At the DFT (PBEsol) level, ScYSb2 (R-3m) shows a density of states within about 0.2 eV of the Fermi level of 0.172 states/eV per atom, a mean Fermi velocity of 7.159 10⁵ m/s, a shear modulus (Hill average) of 37.80 GPa, a Young's modulus (Hill average) of 95.88 GPa, an elastic constant C11 of 116.9 GPa and an elastic constant C12 of 36.73 GPa.
According to HISS, AuCd2InS4 (I-42m) (remark: without LO-TO splitting) has a highest zone-center phonon of 331 cm-1.
According to DFT (PBEsol), IrVSi (F-43m) has a bulk modulus of 220 GPa.
At the r2SCAN meta-GGA level, α-GaAgO2 (+1.5% uniaxial strain parallel to [1-100]) shows a volume of 12.1 Å³/atom. When unstrained GaAgO2 (Pna21) is measured, the volume is 13.59 Å³/atom (293 K, diffraction).